Computed values

When In2Ga2AlSb5 (C2221) is calculated with PET-OMAD-S (machine-learned potential), the longitudinal speed of sound in a polycrystal is 3.731 km/s, the transverse speed of sound in a polycrystal is 2.075 km/s and the elastic Debye temperature is 219.0 K.

When Hf3InN4 (Pm-3m) is calculated with MACE-MPA-0 (machine-learned potential), the longitudinal speed of sound in a polycrystal is 5.733 km/s, the transverse speed of sound in a polycrystal is 2.916 km/s and the elastic Debye temperature is 425.5 K.

When Cu6NBr3 (Fm-3m) is calculated with PET-OMat-S (machine-learned potential), the longitudinal speed of sound in a polycrystal is 3.212 km/s, the transverse speed of sound in a polycrystal is 0.974 km/s and the elastic Debye temperature is 127.3 K.

When VNiAs (F-43m) (on the lattice of VNiSb) is calculated with SevenNet-l3i5 (machine-learned potential), the longitudinal speed of sound in a polycrystal is 4.656 km/s, the transverse speed of sound in a polycrystal is 2.031 km/s and the elastic Debye temperature is 264.9 K.

When antifluorite Mg₂Ge (Fm3̄m) is calculated with LDA, the longitudinal speed of sound in a polycrystal is 6.074 km/s, the transverse speed of sound in a polycrystal is 3.825 km/s and the elastic Debye temperature is 456.6 K. When it is measured, the Debye temperature is 488 K.

We ran PET-OMat-S+D3(BJ) (machine-learned potential) on pyrite-type MgTe₂ (Pa3̄) and found that its longitudinal speed of sound in a polycrystal is 3.810 km/s, its transverse speed of sound in a polycrystal is 2.176 km/s and its elastic Debye temperature is 236.0 K.

When vacancy-ordered double perovskite Cs2SnBr6 (Fm-3m) is calculated with PET-OMat-S+D3(BJ) (machine-learned potential), the longitudinal speed of sound in a polycrystal is 2.069 km/s, the transverse speed of sound in a polycrystal is 1.124 km/s and the elastic Debye temperature is 112.8 K.

When CdSnAs2 (R-3m) is calculated with LDA, the longitudinal speed of sound in a polycrystal is 4.050 km/s, the transverse speed of sound in a polycrystal is 2.092 km/s and the elastic Debye temperature is 249.5 K. As measured, CdSnAs2 (I-42d) has a transverse speed of sound of 2.06 km/s. As measured, CdSnAs2 (chalcopyrite, I-42d) has a Debye temperature of 228 K (ceramic, calorimetric, heat capacity).

When BaSrNb₂O₆ (Fm3̄m) is calculated with SevenNet-0 (machine-learned potential), the longitudinal speed of sound in a polycrystal is 6.653 km/s, the transverse speed of sound in a polycrystal is 3.468 km/s and the elastic Debye temperature is 479.2 K.

We ran PET-MAD-S 1.6 (machine-learned potential) on rock-salt ScC (Fm-3m) and found that its longitudinal speed of sound in a polycrystal is 8.386 km/s, its transverse speed of sound in a polycrystal is 4.526 km/s and its elastic Debye temperature is 642.3 K.

We ran GFN1-xTB (tight binding) on fcc Ir (Fm3̄m) and found that its longitudinal speed of sound in a polycrystal is 4.125 km/s, its transverse speed of sound in a polycrystal is 2.280 km/s and its elastic Debye temperature is 305.0 K. As measured, it has a longitudinal speed of sound of 5.38 km/s (298 K), a transverse speed of sound of 3050 m/s (fcc) and a Debye temperature of 430 K (fcc).

We ran SevenNet-l3i5 (machine-learned potential) on Sr₂PbGeO₆ (Fm3̄m) and found that its longitudinal speed of sound in a polycrystal is 5.676 km/s, its transverse speed of sound in a polycrystal is 3.148 km/s and its elastic Debye temperature is 438.0 K.

We ran GFN1-xTB (tight binding) on rock-salt VN (Fm-3m) and found that its longitudinal speed of sound in a polycrystal is 5.844 km/s, its transverse speed of sound in a polycrystal is 2.617 km/s and its elastic Debye temperature is 434.6 K. Experiment gives it a Debye temperature of 527 K (NaCl type, 298 K, diffraction, X-ray Debye-Waller factors).

When HTlO₂ (Pa3̄) is calculated with PBEsol, the longitudinal speed of sound in a polycrystal is 4.531 km/s, the transverse speed of sound in a polycrystal is 2.132 km/s and the elastic Debye temperature is 325.9 K.

When B1 AlAs is calculated with GFN1-xTB (tight binding), the longitudinal speed of sound in a polycrystal is 5.247 km/s, the transverse speed of sound in a polycrystal is 2.699 km/s and the elastic Debye temperature is 353.0 K. When AlAs (F-43m) is measured, the longitudinal speed of sound is 5.7 km/s (approximate, derived from GaAs/AlAs superlattice line frequencies with elastic model, along growth axis, Raman folded acoustic phonons). When AlAs (sphalerite, F-43m) is measured, the Debye temperature is 417 K.

We ran BLYP on metacinnabar (HgS) (in the unit cell of CdS) and found that its longitudinal speed of sound in a polycrystal is 3.174 km/s, its transverse speed of sound in a polycrystal is 1.393 km/s and its elastic Debye temperature is 154.8 K. In experiments on unstrained HgS (cinnabar, P3121), the longitudinal speed of sound is 2.4 km/s and the transverse speed of sound is 1.27 km/s. In experiments on unstrained HgS (phase not stated), the Debye temperature is 152 K (calorimetric, extrapolated to 0 K).

When rock-salt InN is calculated with optB88-vdW, the longitudinal speed of sound in a polycrystal is 5.920 km/s, the transverse speed of sound in a polycrystal is 3.441 km/s and the elastic Debye temperature is 480.4 K. As measured, InN (P63mc) has a Debye temperature of 660 K (calorimetric, fit over narrow temperature range, heat capacity Debye fit).

We ran PBEsol on antifluorite Mg₂Si and found that its longitudinal speed of sound in a polycrystal is 7.666 km/s, its transverse speed of sound in a polycrystal is 4.796 km/s and its elastic Debye temperature is 569.3 K. Measurements on Mg2Si (Fm-3m) find a Debye temperature of 450 K.

We ran EAM (force field) on Fe₃Ni (Pm3̄m) (in the unit cell of Fe₃Pd) and found that its longitudinal speed of sound in a polycrystal is 3.969 km/s, its transverse speed of sound in a polycrystal is 1.969 km/s and its elastic Debye temperature is 282.2 K.

We ran PBEsol on antiperovskite Sc₃AlC and found that its longitudinal speed of sound in a polycrystal is 8.317 km/s, its transverse speed of sound in a polycrystal is 5.213 km/s and its elastic Debye temperature is 653.6 K.

When L12 NbRu₃ is calculated with CHGNet 0.3.0 (machine-learned potential), the longitudinal speed of sound in a polycrystal is 4.880 km/s, the transverse speed of sound in a polycrystal is 1.257 km/s and the elastic Debye temperature is 173.2 K.

When LiMg₂Ga (Fm3̄m) is calculated with MACE-MPA-0 (machine-learned potential), the longitudinal speed of sound in a polycrystal is 4.433 km/s, the transverse speed of sound in a polycrystal is 2.469 km/s and the elastic Debye temperature is 309.5 K.

We ran PET-OMAD-S (machine-learned potential) on LiAg₇ (Fm3̄m) (in the unit cell of LiPt₇) and found that its longitudinal speed of sound in a polycrystal is 4.798 km/s, its transverse speed of sound in a polycrystal is 2.273 km/s and its elastic Debye temperature is 311.9 K.

When LuH₂ (Fm3̄m) (in the unit cell of LaH₂) is calculated with PET-OMat-S (machine-learned potential), the longitudinal speed of sound in a polycrystal is 2.978 km/s, the transverse speed of sound in a polycrystal is 2.125 km/s and the elastic Debye temperature is 277.4 K.